Calculated properties

- BiSbSeTe2 in R3m, uniaxial strain ε = -1.2% along [0001]: GLLB-SC calculated smallest direct gap 0.233 eV
- SrPbHf2O6 in Amm2, uniaxial strain ε = -0.8% along [010]: DFT (PBEsol) calculated smallest direct gap 3.513 eV
- Ga3P2As in P3m1: rSCAN calculated smallest direct gap 1.652 eV
- silica in Imma: DFT (r2SCAN) calculated smallest direct gap 6.176 eV [expt.: SiO2 (P42/mnm): optical gap 8.75 eV (single crystal, 290 K, optical absorption threshold)]
- CsRbSnBr3I3 in C2: DFT (PBE) calculated smallest direct gap 0.676 eV
- GeSc2Te4, isolated sheet, uniaxial strain of +0.8% parallel to the shortest primitive vector: hybrid DFT (HSE06) calculated smallest direct gap 1.665 eV
- H2Sb2HfO6 in P-3m1, at 6 gigapascals: HSE06@PBE calculated smallest direct gap 4.607 eV
- beta-HGaO2, under biaxial strain of +2% in the (001) plane, other dimensions fixed: HSE06@PBE calculated smallest direct gap 4.633 eV [expt.: HGaO2 (α, Pnma): optical gap 5.27 eV (direct allowed transition, sol-gel dip-coated film on quartz, UV-VIS absorption)]
- Al5P3As2 in R3m, uniaxial strain ε = +1% along [0001]: DFT (PBE) calculated smallest direct gap 2.139 eV
- cubic sodium tantalate in Pm-3m, at 16 gigapascals: DFT (PBE) calculated smallest direct gap 3.203 eV [expt.: NaTaO3 (orthorhombic perovskite, Pnma) at ambient pressure: band gap 4.0 eV]
- lithium aluminate in P63/mmc: PBEsol+D3(BJ) calculated smallest direct gap 3.858 eV
- Ge4SSe3 in Pm, at 6 gigapascals: rev-vdW-DF2 calculated smallest direct gap 0.699 eV
- Mg2SnSiN4 in I-4, uniaxial strain ε = +0.75% along [100]: HSE06@PBE calculated smallest direct gap 3.808 eV
- GeSiO4 in C2, +1% (010) biaxial strain: AM05 calculated smallest direct gap 3.875 eV
- ScN in P63/mmc, +1.12% shear strain between [0001] and [1-100]: DFT-LDA calculated smallest direct gap 0.948 eV [expt.: unstrained ScN (rock-salt, Fm-3m): smallest direct gap 2.1 eV]
- SnS2, sheet, +1% biaxial strain in its plane: HSEsol calculated smallest direct gap 2.652 eV
- tantalum pentoxide in Pmmn, under biaxial strain of -1.5% in the (001) plane, other dimensions fixed: HSE06@PBE calculated smallest direct gap 4.811 eV [expt.: unstrained Ta2O5 (Amm2): band gap 4.0 eV (powder, diffuse reflectance)]
- gallium telluride, isolated sheet: DFT (r2SCAN) calculated smallest direct gap 2.285 eV
- AuGaS3 in Cc: HSE06@PBE calculated smallest direct gap 1.180 eV
- BaMgMoWO8 in I-4: DFT (PBEsol) calculated smallest direct gap 3.206 eV
- CdZnTe2 in P3m1, +1.5% (0001) biaxial strain: HSE06@PBE calculated smallest direct gap 1.319 eV
- InGa3Al2N6 in P3m1, +2.25% biaxial strain in the (0001) plane: PBE0@PBE calculated smallest direct gap 2.859 eV
- CSiO4 in F-43m: PBE0@PBE calculated smallest direct gap 8.355 eV
- rock salt rubidium chloride in Fm-3m: r²SCAN+D4 calculated smallest direct gap 5.588 eV [expt.: band gap 8.3 eV]